Benchmark for C12H8O4 (C2/c)

Volume
- calculated, r²SCAN+rVV10: 9.05 Å³/atom
- experiment: 9.71 Å³/atom (diffraction)